| crystal | symmetry | system | method | remark | result | experiment |
|---|---|---|---|---|---|---|
| Sc2PbSnO6 | R3 | +1% biaxial strain in the (0001) plane | SevenNet-l3i5 (machine-learned potential) | - | strain energy 2.239 meV per atom; ⟨σ$_{∥}$⟩ (tension positive) 2.658 GPa | - |
| Sr-Mg-Zn compound SrMgZn | P4/nmm | - | r²SCAN | - | lattice parameter a 4.570 Å; c-axis lattice parameter 8.061 Å; theoretical density 3.497 g cm⁻³; average nearest-neighbour interatomic distance 3.050 Å | - |
| PtSTe$_{3}$Ti | P3m1 | - | DFT-LDA | - | total magnetic moment per atom 0.03 μB/atom | - |
| SnSi2 | P3m1 | +2.4% biaxial strain in the (0001) plane | r²SCAN | - | lattice parameter a 4.214 Å; c-axis lattice parameter 10.01 Å; theoretical density 3.772 g cm⁻³; average nearest-neighbour interatomic distance 2.499 Å; smallest first-neighbour distance of tin 2.589 Å; longest Sn bond length in the first coordination shell 2.613 Å | - |
| AsGa$_{4}$P$_{2}$Sb | I$\bar{4}$2m | - | GGA-PBEsol | - | calculated band gap E$_{g}$ 0.55 eV | - |
| ordered Ta$_{0.5}$Nb$_{0.5}$As | Imm2 | - | DFT-LDA | - | bulk elastic modulus 193 GPa | - |
| AgIIn$_{2}$S$_{3}$ | Cm | - | TASK | doubtful | orientationally averaged effective hole mass (harmonic average) 1.438 m0 | - |
| Ca4N2ClI | P-6m2 | at 2 GPa | HSE | - | atomic volume 20.2 Å3/atom | - |
| MgSeTe$_{4}$Zn$_{4}$ | R3m | pressurized to 2 GPa | GGA-PBEsol | without LO-TO splitting | ω$_{max}$(Γ) 310 cm^-1 | - |
| tungsten phosphide (WP$_{2}$) | Cmc2$_{1}$ | -2% biaxial strain parallel to (001) | r²SCAN | - | minimum optical phonon frequency ω$_{min}$ at the Γ point (imaginary modes negative) 169.0 cm^-1 | - |
| AlCdInSe$_{3}$Te | P1 | uniaxially strained by +3.6% along [100] | HISS | - | calculated band gap E$_{g}$ 2.47 eV | - |
| AsB$_{5}$N$_{2}$P$_{2}$ | I$\bar{4}$m2 | pressurized to 5 GPa | B3PW91 | - | calculated band gap E$_{g}$ 1.54 eV | - |
| Ta-Rh-Cu compound TaRh$_{2}$Cu | Pmmm | - | GGA-PBEsol | - | minimum optical phonon frequency ω$_{min}$ at the Γ point (imaginary modes negative) 117.0 cm^-1 | - |
| Ba-Ca-Ag-Bi compound BaCaAgBi | F$\bar{4}$3m | - | GGA-PBEsol | without LO-TO splitting | ω$_{max}$(Γ) 129 cm^-1 | - |
| Cd2MgSTe2 | Cm | - | r²SCAN | - | average distance from the Mg site to the atoms in its nearest-neighbour shell 2.438 Å | - |
| alpha-Li$_{2}$O | - | uniaxially strained by +4.5% along [001] | rigid-ion Morse (force field) | - | atomic volume 8.3 Å3/atom | unstrained Li2O (Fm-3m): volume 8.19 Å³/atom (diffraction) |
| ScNbO4 | Pnc2 | - | SevenNet-0 (machine-learned potential) | - | minimum optical phonon frequency ω$_{min}$ at the Γ point (imaginary modes negative) 131.3 cm^-1 | - |
| Ag$_{2}$BGaSe$_{3}$Te | P1 | - | optB88-vdW | - | calculated band gap E$_{g}$ 0.79 eV | - |
| ordered WS$_{0.5}$Se$_{1.5}$ | P$\bar{3}$m1 | - | rVV10 | - | atomic volume 20.8 Å3/atom | - |
| W3Mo5 | P4/mmm | - | r²SCAN-L | doubtful | electronic DOS in a window of about ±0.2 eV centered on the Fermi energy 0.482 states/eV per atom | - |
| HfSSe | P3m1 | -0.8% biaxial strain parallel to (0001) | r²SCAN+D3(BJ) | - | minimum optical phonon frequency ω$_{min}$ at the Γ point (imaginary modes negative) 18.36 cm^-1 | - |
| BaSrFe2Rh2P4 | C222 | - | optPBE-vdW | - | electronic DOS in a window of about ±0.4 eV centered on the Fermi energy 0.489 states/eV per atom; mixing enthalpy with respect to I$\bar{4}$m2 BaFeRhP$_{2}$ and I$\bar{4}$m2 SrFeRhP$_{2}$ 6.760 meV per atom | - |
| Pt-Al compound PtAl$_{6}$ | C2/m | - | HSE | - | θ$_{D}$ from elastic constants 376.8 K | - |
| LiGaSe2 | P-4m2 | on the lattice of LiGaS2 | HSE | - | calculated minimum direct band gap 2.947 eV | unstrained LiGaSe2 (Pna21): band gap 3.34 eV (single crystal, 298 K) |